formula & symmetry & case & method & remark & result & experiment \\
\hline
TiNiPt2AlGa & Pmm2 & 2 + 2 superlattice & PBEsol & - & calculated energy band gap 0.0 eV & - \\
ordered Hg$_{0.5}$Zn$_{0.5}$S & Cm, no. 8 & - & Stillinger-Weber (force field) & - & cell volume per atom 22 Å^3/atom & - \\
Al$_{2}$BrClSSe & Pm, no. 6 & 2 + 2 superlattice & HSE06+D3 & - & nearest-neighbor distance averaged over Cl atoms 2.077 Å; nearest-neighbor distance averaged over Br atoms 2.231 Å & - \\
Pd6SeS & C2/m & 2 + 2 superlattice & HSE06 & - & calculated energy band gap 0.0 eV & - \\
Y2Ag2SiGe & P-3m1 & 2 + 2 superlattice & HSE06 & doubtful: the k-mesh, or the interpolation on it, may be too coarse & mean density of states in a window of roughly ±0.4 eV centred on E$_{F}$ 0.230 states/eV per atom & - \\
GaTeSiAs & - & sheet, two layers, parallel, Te over Si & PBEsol+D3(BJ) & doubtful & electron affinity 4.6 eV & - \\
silver gallium disulfide & P3m1, no. 156 & - & PET-OMat-S (machine-learned potential) & - & formation energy -0.4 eV/atom & AgGaS2 (I-42d): formation enthalpy = -302.8 kJ/mol (298 K, EMF) \\
rutile SnO2 & P42/mnm & - & B3PW91 & - & calculated energy band gap 3.1 eV & band gap = 3.6 eV (tetragonal) \\
purple plague (gold dialuminide) & Fm$\bar{3}$m, no. 225 & - & rSCAN & - & formation energy -0.5 eV/atom & formation enthalpy = -30.2 kcal/mol (298 K) \\
ordered Ba$_{0.5}$Sr$_{0.5}$Mg$_{2}$CuIn & P4mm, no. 99 & 2 + 2 superlattice & vdW-DF2 & doubtful: it includes the strain energy of another functional's geometry & formation energy -0.2 eV/atom & - \\
alpha-molybdenum diboride & - & - & PBEsol+DMFT & - & calculated energy band gap 0.0 eV & band gap = 0 eV (hexagonal, metallic, no gap) \\
Nb2Cr3Co & R-3m & - & AM05 & - & mean density of states in a window of roughly ±0.4 eV centred on E$_{F}$ 1.357 states/eV per atom & - \\
ordered RbSr$_{0.5}$Ca$_{0.5}$As$_{0.5}$P$_{0.5}$ & Pm, no. 6 & 2 + 2 superlattice & PBEsol & - & θ$_{D}$^el 176.9 K & - \\
ordered SrAl$_{0.5}$In$_{0.5}$Bi$_{2}$ & Pmma, no. 51 & 2 + 2 superlattice & r²SCAN & - & cell volume per atom 31 Å^3/atom & - \\
Hf$_{4}$SnZn & P4/mmm, no. 123 & 1 + 1 superlattice & r²SCAN & - & cell volume per atom 21 Å^3/atom & - \\
La$_{2}$N$_{4}$VW & P4/mmm, no. 123 & 1 + 1 superlattice & HSE06 & - & mean density of states in a window of roughly ±0.4 eV centred on E$_{F}$ 0.287 states/eV per atom & - \\
Co$_{3}$Ga & I4/mmm, no. 139 & - & PBEsol & - & lattice constant a 3.618 Å; calculated density 9.200 g/cm3; average nearest-neighbor distance ⟨d$_{NN}$⟩ 2.482 Å; average nearest-neighbor distance around Ga (CN = 12) 2.508 Å & - \\
AgCaMgSr & Pm, no. 6 & 1 + 1 superlattice & HSE06 & - & formation energy -0.1 eV/atom & - \\
tantalum disilicide & Pnma, no. 62 & - & HSE06 & - & calculated energy band gap 0.0 eV & TaSi2 (P6222): band gap = 0 eV (a metal, no gap) \\
Ag$_{3}$Cu$_{3}$Pt$_{2}$ & R$\bar{3}$m, no. 166 & 1 + 1 superlattice & PBEsol & - & cell volume per atom 14 Å^3/atom & - \\
O1-nickel(IV) oxide & P$\bar{3}$m1, no. 164 & - & RPA@r2SCAN & - & formation energy -0.7 eV/atom & - \\
Co$_{2}$Ge$_{2}$Hf & I4/mmm, no. 139 & - & r²SCAN & - & formation energy -0.4 eV/atom & - \\
IrPtSi$_{2}$ & P2$_{1}$/c, no. 14 & 2 + 2 superlattice & HSEsol & - & calculated energy band gap 0.0 eV & - \\
fluorite-type PtAl2 & Fm-3m & - & HSE06 & - & cell volume per atom 17 Å^3/atom & volume = 17.20 Å³/atom (diffraction) \\
LaCmCl$_{6}$ & P$\bar{6}$, no. 174 & - & PBEsol & - & magnetization M 0.9 μB per atom & - \\
YCoFeSiGe & P-4m2 & 1 + 1 superlattice & r²SCAN & - & cell volume per atom 15 Å^3/atom & - \\
AlY$_{2}$Zn & P4/mmm, no. 123 & - & r²SCAN & - & lattice constant a 3.559 Å; unit-cell edge length c 7.264 Å; calculated density 4.875 g/cm3; average nearest-neighbor distance ⟨d$_{NN}$⟩ 3.092 Å; average nearest-neighbor distance around Al (CN = 8) 3.128 Å & - \\
HfRuGe & Pnma & - & PBEsol & - & formation energy -0.7 eV/atom & - \\
Ac$_{2}$ClFH$_{2}$I$_{2}$ & R3m, no. 160 & 2 + 2 superlattice & HSE06+D3(BJ) & - & calculated energy band gap 2.2 eV & - \\
MgPbSnTe$_{3}$ & P3m1, no. 156 & - & PET-OMat-S (machine-learned potential) & - & cell volume per atom 32 Å^3/atom & - \\
ordered Mg$_{0.5}$Cd$_{0.5}$Te$_{0.5}$Se$_{0.5}$ & P4mm, no. 99 & 4 + 4 superlattice & r²SCAN & - & cell volume per atom 25 Å^3/atom & - \\
PdRu & P$\bar{3}$m1, no. 164 & 4 + 4 superlattice & PBEsol & - & cell volume per atom 14 Å^3/atom & - \\